| compound | symmetry | system | experiment | functional | result |
|---|---|---|---|---|---|
| 8H-SiC | P63mc | - | band gap = 2.8 eV (8-layer polytype, optical) | r2SCAN0 | theoretical maximum gap around the Fermi energy 3.639 eV; theoretical occupied-unoccupied gap 3.639 eV |
| CdHgSeTe | P3m1 | neutral tellurium antisite on the cadmium site (next to 4 Se), 32-atom cell | - | DFT (LDA) | net spin magnetization integrated over the cell 0.098 μ_B; largest atomic spin magnetic moment 0.051 μ_B |
| Co$_{2}$HfSi$_{2}$ | I4/mmm | antimony dopant on a cobalt site, 1 in 10 | - | hybrid DFT (HSE06) | mean density of states in a window of roughly ±0.4 eV centred on E$_{F}$ 0.339 states/eV per atom |
| B20 PdAl | - | ruthenium dopant on a palladium site, 1 in 16 | - | OFR2 | substitutional energy 1.0 eV |